Calculated properties

PET-OMat-S (machine-learned potential) gives trigonal ZnCoO2 (P3m1) (+0.75% biaxial strain in the (0001) plane) (remark: not the ground state) an E(ε) − E(0) of 0.957 meV/atom and a mean biaxial stress (tension positive) of 1.614 GPa.

PET-OMAD-S (machine-learned potential) predicts that B2 RuTi (-2.4% biaxial strain in the (001) plane, other dimensions held) (remark: without LO-TO splitting) has an ω_max(Γ) of 246 cm^-1.

PBE+D3(BJ) predicts that PdTeSe (P3m1) (-2% biaxial strain in the (11-20) plane) has a strain perpendicular to the (11-20) plane of 1.963 %.

PBE0 gives wurtzite CdTe (P63mc) (-1% biaxial strain in the (11-20) plane) a theoretical Eg (direct) of 2.172 eV. Experimentally, CdTe (hexagonal, P63mc) has an optical gap of 1.41 eV (SILAR-grown polycrystalline film, 272 nm thick, grain size about 22 nm).

GGA-PBEsol predicts that periclase (MgO) (+1.6% biaxial strain in the (001) plane) (remark: without LO-TO splitting) has an ω_max(Γ) of 429 cm^-1. Experimentally, unstrained MgO (rocksalt, Fm-3m) has a highest zone-centre phonon of 396 cm⁻¹ (single crystal, 300 K, infrared spectroscopic ellipsometry).

GGA-PBEsol predicts that rock-salt HfC (Fm-3m) (-3% uniaxial strain along [001]) has a lowest Γ-point phonon frequency excluding acoustic modes (imaginary reported as negative) of 425.7 cm^-1.

PET-OMat-S (machine-learned potential) predicts that trigonal SnGe4Si (P3m1) has a volume of 25 Å³/atom.

PBEsol+D3(BJ) predicts that Mg2ZnO3 (P-3m1) (-1.5% uniaxial strain along [0001], other dimensions held) has an E(ε) − E(0) of 2.257 meV/atom and a uniaxial stress (+ tensile, − compressive) of -5.245 GPa.

LAK gives trigonal InScYN3 (P-3m1) (P-3m1 order with 33% unlike pairs) (remark: doubtful: it includes the strain energy of another functional's geometry) an energy relative to the P3m1 ordering of 0.438 meV/atom.

GGA-PBEsol gives orthorhombic Ni3CoSi8 (Pmmm) (+2% biaxial strain in the (001) plane, other dimensions held) a density of electronic states g(E) within roughly 0.4 eV on either side of the Fermi level of 0.240 states/eV per atom.

r²SCAN predicts that orthorhombic Ga2CoFe (Pmc21) has a theoretical energy band gap of 0.0 eV.

GGA-PBE gives GaAlN2 (P3m1) (P3m1 order with 25% unlike pairs) a theoretical energy band gap of 2.4 eV.

GGA-PBEsol predicts that orthorhombic FeB4 has an a-axis length of 4.469 Å, a b of 5.266 Å, a length of lattice vector c of 2.990 Å, a calculated density of 4.676 g cm⁻³, an average distance from each atom to its closest neighbor of 1.759 Å and a minimum first-shell distance around Fe of 1.991 Å. When FeB4 (Pnnm) is measured, a = 4.579, b = 5.298, c = 2.999 Å (diffraction, on the paper's own axes).

GGA-PBEsol gives a 2D form of ZrWS4 (on the lattice of WMoS4) a work function Φ of 5.3 eV.

LDA gives InAlNSb (R3m) (+2% biaxial strain in the (0001) plane) (remark: doubtful) a mean carrier speed at the Fermi energy of 4.010 10⁵ m/s and an E(ε) − E(0) of 5.837 meV/atom.

PET-OMat-S (machine-learned potential) predicts that tetragonal HgNaCl2 (P4/mmm) has a Voigt–Reuss–Hill shear modulus of 4.89 GPa, a Young's modulus E in the Hill approximation of 13.83 GPa, an elastic constant C11 of 34.80 GPa, an elastic constant C12 of 18.24 GPa, an elastic constant C13 of 25.57 GPa and an elastic constant C33 of 37.78 GPa.